Computed values

Task: estimate the HSE06+D3 result for LiH3O2 (C2/m).
Answer: lattice parameter a 7.272 angstrom, b lattice parameter 8.193 angstrom, lattice constant c 3.113 angstrom, ρ_calc 1.597 g/cm³, average nearest-neighbor distance 1.147 angstrom and conventional-cell β 109.8 degrees
Measurements on it find a = 7.37, b = 8.26, c = 3.19 Å (diffraction, on the paper's own axes) and a density of 1.51 g/cm³ (monoclinic).

Q: What does r²SCAN+SOC give for VRhSb (F-43m)?
A: The net spin moment is 0.3 μB per atom.

Q: What does PBEsol give for SiC (I2_12_12_1) (at 15 GPa)?
A: The softest optical mode frequency at q = 0 (negative if unstable) is 202.9 cm⁻¹.

Q: What does HSE06+D3 give for RuO4 (C2/c) (at 3 GPa)?
A: The calculated lowest direct band-gap energy E_dir is 3.735 eV.